DFT results

Crystal, Space group, System, Theory, Remark, Result, observed
Cd2O7V2, C2/m, -, DFT-PBEsol, -, lattice constant a 6.986 Å; lattice constant b 9.056 Å; lattice constant c 5.014 Å; density 4.715 g/cm³; mean distance to the nearest neighbour 1.806 Å; β of the conventional cell 103.0 °, "a = 7.088, b = 9.091, c = 4.963 Å (on the paper's own axes)"
Ga4N3P, P3m1, "Cd_{Ga} defect (site 2 of 4), 1 in every 16 substituted", DFT-r2SCAN, -, lattice constant a 3.340 Å; lattice constant c 11.25 Å; mean distance from the doped site to its 3 nearest neighbours 2.210 Å; change in volume per atom 1.606 %, -
B2InN3, P3m1, "Ge_{In} defect (site 2 of 2), 1 in every 8 substituted", DFT-PBEsol, -, lattice constant a 2.819 Å; lattice constant c 14.88 Å; mean distance from the doped site to its 4 nearest neighbours 1.989 Å; change in volume per atom -1.391 %, -
Li7O6Ta, R3, "N_{O} defect (6-fold site), 16.7% N doping", DFT-PBEsol, -, lattice constant a 5.609 Å; lattice constant c 14.59 Å; mean distance from the doped site to its 6 nearest neighbours 2.066 Å; change in volume per atom 2.559 %, -
Ge11Pb, P3m1, "Al_{Pb} defect, 1 in every 4 substituted", DFT-PBEsol, -, lattice constant a 4.038 Å; lattice constant c 20.20 Å; mean distance from the doped site to its 4 nearest neighbours 2.446 Å; change in volume per atom -1.524 %, -
C2INb3, P-3m1, "W_{Nb} defect (3-fold site), 8.33% W doping", DFT-PBEsol, -, lattice constant a 3.239 Å; lattice constant c 9.441 Å; mean distance from the doped site to its 3 nearest neighbours 2.088 Å; change in volume per atom -0.514 %, -
As2Ba2Cd, Cmc21, -, DFT-PBEsol, -, lattice constant a 4.556 Å; lattice constant b 17.18 Å; lattice constant c 8.033 Å; density 5.674 g/cm³; mean distance to the nearest neighbour 2.929 Å; mean distance from Cd to its 4 nearest neighbours 2.802 Å, "a = 4.592, b = 17.405, c = 8.053 Å (150 K, diffraction, on the paper's own axes)"
HfO8TiW2, Cmmm, -, DFT-PBEsol, -, lattice constant a 6.682 Å; lattice constant b 6.879 Å; lattice constant c 5.882 Å; density 8.868 g/cm³; mean distance to the nearest neighbour 1.986 Å; shortest distance between two atoms 1.933 Å, -
M'-O4TaY, -, "F_{O} defect (4-fold site), 1 in every 16 substituted", DFT-PBE, -, lattice constant a 5.181 Å; lattice constant b 5.539 Å; lattice constant c 5.342 Å; mean distance from the doped site to its nearest neighbour 2.178 Å; change in volume per atom 0.889 %, -
AsClTi, P3m1, "Sc_{Ti} defect, biaxial ε_∥ = -1% on (0001), doping level 1/9", PBE+D3(BJ), -, lattice constant a 3.422 Å; lattice constant c 5.987 Å; mean distance from the doped site to its 6 nearest neighbours 2.582 Å; change in volume per atom 1.121 %, -
Ti2AgCu, P4mm, -, DFT-PBEsol, -, lattice constant a 3.154 Å; lattice constant c 6.077 Å, -
LiFeAs, P4/nmm, -, DFT-PBE, doubtful, lattice constant a 3.780 Å; lattice constant c 6.118 Å, "a = 3.768, c = 6.315 Å (100 K, diffraction)"
HgTi3, Pm-3m, "Ga substituting for Hg, 1 in 8", DFT (LDA), -, lattice constant a 4.022 Å; mean distance from the doped site to its 12 nearest neighbours 2.783 Å; change in volume per atom -1.050 %, -
cubic double perovskite Ba2O6RuY, -, "Ca_{Y} defect, 1 in every 4 substituted", DFT-PBEsol, -, lattice constant a 8.310 Å; mean distance from the doped site to its 6 nearest neighbours 2.245 Å; change in volume per atom -0.056 %, -
AlInPSb, R3m, -, DFT-PBE, -, lattice constant a 3.805 Å; lattice constant c 21.65 Å, -
Pt2Ga3, P-3m1, -, DFT-PBEsol, -, lattice constant a 4.251 Å; lattice constant c 5.223 Å; density 12.18 g/cm³; mean distance to the nearest neighbour 2.529 Å; shortest distance between two atoms 2.512 Å, "a = 4.22, c = 5.17 Å (D5_13)"